Computed values

* Cu2InAlO4 (space group P-3m1): MACE-MPA-0 (machine-learned potential) (remark: without LO-TO splitting) highest-frequency Γ mode without LO–TO splitting 711 cm-1
* Ba2O6TiZr (space group Amm2, orthorhombic): SevenNet-l3i5 (machine-learned potential) formation energy per atom -3.15 eV atom⁻¹
* Mo7Ti (space group P2/m, monoclinic): PET-OMAD-S (machine-learned potential) cell volume per atom 15.3 Å³ per atom
* O4SiTi (space group P2_1, monoclinic), at the lattice parameters of SiGeO4: PBE (remark: doubtful) hole effective mass (harmonic mean over directions) 2.874 m0
* In2GaAlN4 (space group Pm): PBEsol formation energy per atom -0.46 eV atom⁻¹
* Te2Zr, atomically thin sheet, under an in-plane biaxial strain of +6%: r2SCAN calculated band gap Eg 0.45 eV
* AsB3P2 (space group I-4m2, tetragonal), -0.5% [100] uniaxial strain: LDA calculated direct band gap 0.984 eV
* IIn, atomically thin sheet, under an in-plane biaxial strain of -1.6%: PBE EA 2.55 eV
* LaPb2Ru3 (space group P6/mmm, hexagonal), P = 3 GPa: TPSS net magnetization 0.14 μB/atom
* AgHgAsS3 (space group Cc), +1% biaxial strain in the (001) plane: PBE+D3 calculated band gap Eg 1.17 eV [measured: unstrained AgHgAsS3 (Cc): optical gap = 1.9 eV (at an unstated temperature)]
* Al3N8V3 (space group P-6, hexagonal), +1.6% [1-100] uniaxial strain: r2SCAN calculated band gap Eg 0.00 eV
* HfV3Si8 (space group Amm2), -0.75% uniaxial strain along [001]: PET-OMat-S (machine-learned potential) cell volume per atom 13.8 Å³ per atom